{"compound": "Pt₂RhZn₃", "space_group": "P4/mmm", "method": "DFT (r2SCAN)", "near-Fermi-level density of states (DOS, window half-width ≈ 0.2 eV) [states/eV per atom]": 0.211, "ħω_p (directional average) [eV]": 5.250, "ωp (basal plane) [eV]": 5.420, "Drude plasma energy ħω_p along the c axis [eV]": 4.894, "ρ0λ averaged over transport directions [10⁻¹⁶ Ω m²]": 17.00, "in-plane ρλ product [10⁻¹⁶ Ω m²]": 15.20}
{"compound": "P₂Sb₄Sn₃Zn₃", "space_group": "Cm", "method": "DFT (r2SCAN)", "average distance d_avg from P to the 4 nearest atoms [Å]": 2.502, "average distance d_avg from Sb to the 4 nearest atoms [Å]": 2.745}
{"compound": "TaW3Mo4", "space_group": "Pmmm", "system": "-0.75% biaxial strain in the (100) plane", "method": "DFT (r2SCAN)", "a [Å]": 3.195, "lattice parameter b [Å]": 4.448, "unit-cell edge length c [Å]": 8.902, "mass density [g/cm³]": 14.65, "average nearest-neighbor distance [Å]": 2.724, "min. W–1NN distance [Å]": 2.707}
{"compound": "AuIn₂Sn₂", "space_group": "P3m1", "method": "PET-OMat-S (machine-learned potential)", "remark": "without LO-TO splitting", "ω_max(Γ) [cm⁻¹]": 117}
{"compound": "Li2YSbTe4", "space_group": "P2/m", "method": "DFT-PBEsol", "remark": "doubtful", "average high-frequency dielectric constant": 13.35, "isotropically averaged refractive index n(λ → ∞)": 3.654}
{"compound": "BaO₄", "space_group": "C2/c", "method": "MACE-MPA-0 (machine-learned potential)", "cell volume per atom [Å³ per atom]": 15.1}
{"compound": "ordered AlP₀.₅As₀.₂₅Sb₀.₂₅", "space_group": "P4̄m2", "method": "DFT (r2SCAN)", "remark": "without LO-TO splitting", "ω_max(Γ) [cm⁻¹]": 440}
{"compound": "CuGe₂La₂Pd", "space_group": "P6̄m2", "method": "rev-vdW-DF2", "remark": "doubtful: the pseudopotential, basis or grid may have caused an error", "lowest ω_opt(Γ) (< 0 if imaginary) [cm⁻¹]": -78.93}
{"compound": "LiNb3O8", "space_group": "Cm", "system": "at 4 GPa", "method": "DFT-PBEsol", "cell volume per atom [Å³ per atom]": 12.8, "observed": "LiNb3O8 (P21/c) at ambient pressure: volume 11.40 Å³/atom (diffraction)"}
{"compound": "ordered Mg₀.₇₅Zn₀.₂₅O", "space_group": "P3m1", "system": "uniaxial strain ε = +2% along [0001]", "method": "hybrid DFT (HSE06)", "calculated VBM–CBM gap [eV]": 3.66}
{"compound": "Cu₂Sn₂Zr", "space_group": "I4/mmm", "method": "hybrid DFT (HSE06)", "calculated VBM–CBM gap [eV]": 0.00}
{"compound": "Al₂CaO₆Ti", "space_group": "R3̄", "method": "DFT (r2SCAN)", "lowest ω_opt(Γ) (< 0 if imaginary) [cm⁻¹]": 148.2, "lattice thermal conductivity (κxx + κyy + κzz)/3 at 300 K [W/mK]": 8.601, "lattice contribution to the thermal conductivity normal to the c axis at 300 K [W/mK]": 10.56, "lattice thermal conductivity (κxx + κyy + κzz)/3 at 300 K with one isotope per element [W/mK]": 8.659}
{"compound": "chalcopyrite BeGeN₂", "method": "GLLB-SC", "effective mass of electrons [m₀]": 0.34}
{"compound": "Sc4InAl", "space_group": "P-6m2", "method": "DFT (r2SCAN)", "a [Å]": 4.963, "unit-cell edge length c [Å]": 6.236, "mass density [g/cm³]": 4.015, "average nearest-neighbor distance [Å]": 2.923}
{"compound": "TiGeO4", "space_group": "I-4m2", "system": "+2.4% biaxial strain in the (001) plane, other dimensions held", "method": "DFT-PBEsol", "remark": "doubtful", "directionally averaged hole effective mass (harmonic mean) [m₀]": 1.799}
{"compound": "Ag₂AuRbS₂", "space_group": "C2/m", "system": "under biaxial strain of -1.6% in the (010) plane", "method": "DFT (r2SCAN)", "remark": "without LO-TO splitting", "ω_max(Γ) [cm⁻¹]": 348}
{"compound": "ZnSiO3", "space_group": "Amm2", "method": "hybrid DFT (HSE06)", "calculated VBM–CBM gap [eV]": 4.84}
{"compound": "CoNi₄Pd", "space_group": "P2/m", "method": "PET-OMat-S (machine-learned potential)", "highest zone-center phonon frequency of the computed cell [cm⁻¹]": 281.3, "enthalpy of mixing ΔH_mix from the I4/mmm end members CoNi₂ and PdNi₂ [meV per atom]": 28.23}
{"compound": "C₄HfSi₃", "space_group": "R3m", "method": "rev-vdW-DF2", "remark": "doubtful: it includes the strain energy of another functional's geometry", "formation energy from the elements [eV atom⁻¹]": -0.19}
{"compound": "AgGa₄InS₄Se₄", "space_group": "P4̄2m", "system": "+1.5% shear, axes [110] and [001]", "method": "WC", "calculated minimum direct energy gap [eV]": 0.639}
{"compound": "SrAg2Se2", "space_group": "P-3m1", "method": "optB88-vdW", "cell volume per atom [Å³ per atom]": 25.4}
{"compound": "HfTi₂", "space_group": "P6/mmm", "method": "DFT (r2SCAN)", "calculated VBM–CBM gap [eV]": 0.00}
{"compound": "CaPtPb2O6", "space_group": "Cmmm", "system": "at 2.5 GPa", "method": "DFT-PBEsol", "cell volume per atom [Å³ per atom]": 13.9}
{"compound": "Ir₈MnTi", "space_group": "P4/m", "method": "PET-OMat-S (machine-learned potential)", "cell volume per atom [Å³ per atom]": 14.4}
{"compound": "ordered Hf₁.₅Zr₀.₂₅Ti₀.₂₅Pd", "space_group": "I4mm", "method": "HSE03", "cell volume per atom [Å³ per atom]": 19.1}
{"compound": "Hf3MoN4", "space_group": "Pmm2", "method": "OFR2", "near-Fermi-level density of states (DOS, window half-width ≈ 0.2 eV) [states/eV per atom]": 0.384}
{"compound": "IrLiSiZr", "space_group": "F4̄3m", "method": "PET-OMat-S (machine-learned potential)", "Voigt–Reuss–Hill shear modulus [GPa]": 74.65, "Young's modulus (Voigt–Reuss–Hill average) [GPa]": 193.6, "C11 [GPa]": 231.9, "C12 [GPa]": 122.5, "C44 [GPa]": 91.96, "ν_VRH": 0.297}
{"compound": "ordered In₀.₂Ga₀.₈As₀.₄Sb₀.₆", "space_group": "Imm2", "method": "HISS", "calculated minimum direct energy gap [eV]": 0.843, "directionally averaged hole effective mass (harmonic mean) [m₀]": 0.116}
{"compound": "vacancy-ordered double perovskite cesium hexabromozirconate", "method": "TM", "cell volume per atom [Å³ per atom]": 34.6}
{"compound": "ordered In₀.₇₅Al₀.₂₅Sb₀.₂₅As₀.₇₅", "space_group": "Pmm2", "method": "evGW@r2SCAN", "calculated VBM–CBM gap [eV]": 0.73}
{"compound": "Au₂MgSiTe₄", "space_group": "I4̄", "method": "optB88-vdW", "formation energy from the elements [eV atom⁻¹]": -0.18}
{"compound": "HfS₄Sn", "space_group": "Pnc2", "method": "hybrid DFT (HSE06)", "cell volume per atom [Å³ per atom]": 21.9}